At the r²SCAN level, 2H-carborundum (P63mc) ((0001) biaxial strain, ε = -1.5%) shows a computed minimum direct band gap of 4.685 eV. As measured, unstrained SiC (cubic, F-43m) has a smallest direct gap of 6.0 eV (300 K). At the r2SCAN+rVV10 level, PbSe4W (I41/a) shows a bulk modulus of 36 GPa. At the SCAN level, AuInSb2 (P3m1) (constrained to the InGaSb2 lattice) (remark: doubtful) shows an avg. Fermi velocity v_F of 4.692 10⁵ m/s. At the MACE-MPA-0 (machine-learned potential) level, ordered Na0.5Li0.5BiO3 (R3) shows a bulk modulus of 87 GPa. At the r²SCAN level, C3Mo2W (P-6m2) shows a bulk modulus of 377 GPa. At the PBEsol level, AgCu2In (F-43m) shows a calculated density of 9.592 g/cc, an avg. NN distance r_NN of 2.699 Å, an a-axis lattice constant of 6.234 Å and an average of the 8 shortest interatomic distances from the In site of 2.699 Å. According to r²SCAN, Ge2HfN8Si3 (C2) ((001) biaxial strain, ε = -1%) has a first-shell Si bond distance (max.) of 1.812 Å and a lattice strain Δd/d_0 of the (001) planes of 0.490 %. According to PBE, Ba2NbO6Zr (P4/mmm) has a bulk modulus of 158 GPa. At the PBE+D3(BJ) level, CuITe2 (P21/c) (+4.5% shear, axes [001] and [010]) (remark: doubtful: it relaxed to a cell whose proportions differ from the given one's by over 8%) shows a computed band-gap energy of 0.63 eV. Experimentally, unstrained CuITe2 (P21/c) has an optical gap of 1.2 eV (single crystal, 298 K, spectral reflectance). At the r2SCANh level, akimotoite (magnesium metasilicate) (R-3) shows a computed band-gap energy of 7.58 eV. When MgSiO3 (enstatite, Pbca) is measured, the band gap is 8.8 eV (300 K, normal-incidence specular reflectance). At the rev-vdW-DF2 level, Bi2Ge2SeTe4 (Cm) ((001) biaxial strain, ε = +2%) shows a computed minimum direct band gap of 0.272 eV. At the PBE level, Na2Te2Zn (P21/c) shows a calculated density of 3.991 g/cc, an avg. NN distance r_NN of 2.847 Å, an a-axis lattice constant of 9.882 Å, a lattice constant b of 7.939 Å, a cell parameter along the c axis of 7.778 Å and a conventional unit-cell parameter β of 91.47 degrees. At the MACE-MPA-0 (machine-learned potential) level, VS2 (vanadium(IV) sulfide) (Pbcn) shows a volume per atom of 16.4 Å³/atom. According to MACE-MPA-0 (machine-learned potential), Hf3Mg3Tl2 (Amm2) has a formation energy per atom of 0.07 eV atom⁻¹. According to PBE, TaNbC (P-3m1) (-0.75% biaxial strain in the (11-20) plane) has a lattice strain Δd/d_0 of the (11-20) planes of 0.568 %. At the PBE level, Al4CuRu (I422) shows a volume per atom of 15.5 Å³/atom. At the MACE-MPA-0 (machine-learned potential) level, Mn4Hg3Pd (Im-3m) shows a volume per atom of 17.4 Å³/atom. According to PBEsol, ordered Si0.5Ge0.5 (R3m) ((11-20) biaxial strain, ε = -1%) has a volume per atom of 21.0 Å³/atom. At the LDA (VWN) level, C14 TiZn2 (P63/mmc) shows a computed band-gap energy of 0.00 eV. At the vdW-DF-cx level, ZrSi4C3Ge2 (P3m1) shows a N(E) within ~0.2 eV of E_F of 0.280 states/eV per atom. At the r²SCAN level, Mn2O7Ta2 (Fd-3m) (ISPIN = 1) (remark: doubtful: it includes the strain energy of another functional's geometry) shows an energy difference ΔE with respect to the ferromagnetically initialised state of 4149 meV per Mn atom. According to HSE06, cubic cuprous nitride (-3.6% [001] uniaxial strain) has a computed band-gap energy of 0.75 eV. In the lab, unstrained Cu3N (anti-ReO3, Pm-3m) shows an optical gap of 1.92 eV (UV-vis absorption). According to HSE06@PBE, GeN4Sn2 (I-42d) (under an applied pressure of 4 GPa) has a computed band-gap energy of 1.64 eV. According to MACE-MPA-0 (machine-learned potential), CrSe4V (Imma) has a volume per atom of 21.3 Å³/atom. At the r2SCAN+D3(BJ) level, 2H-lead diiodide ((0001) biaxial strain, ε = -1.5%) shows a volume per atom of 42.2 Å³/atom. In the lab, unstrained PbI2 (P-3m1) shows a volume of 41.79 Å³/atom (diffraction). At the PBE level, CoNiSi2Sb2 (R3m) shows a N(E) within ~0.2 eV of E_F of 0.504 states/eV per atom. According to LDA, Co3Ni4Sn4 (P3m1) has a net spin moment of 0.00 Bohr magnetons per atom. According to MACE-MPA-0 (machine-learned potential), HfMgO8Ta2 (P2) (constrained to the MgTiTa2O8 lattice) has an isotropic shear modulus μ (Hill approximation) of 78.96 GPa, a Young's modulus E in the Hill approximation of 207.2 GPa, a VRH Poisson's ratio of 0.312, an aggregate compressional wave velocity V_P of 5.856 km s⁻¹, a shear sound speed (polycrystalline) of 3.061 km s⁻¹ and a θ_D^el of 453.3 K. At the PET-OMat-S (machine-learned potential) level, Ta6AgAl (Pm-3) (+1.5% biaxial strain in the (001) plane) shows an E(ε) − E(0) of 8.572 meV/atom and an avg. in-plane stress (+ = tension) of 4.978 GPa. At the PBE level, NbMoO5 (Amm2) (-2.25% biaxial strain in the (001) plane) (remark: doubtful) shows a max. atomic spin moment m_s of 0.181 Bohr magnetons. According to PBE, Ga9Ni3Y2 (Cmcm) has a formation energy per atom of -0.50 eV atom⁻¹. According to PBEsol, ordered Hg0.5Cd0.5Se0.5Te0.5 (Pmm2) (remark: without LO-TO splitting) has a highest Γ-point phonon frequency of 171 cm-1.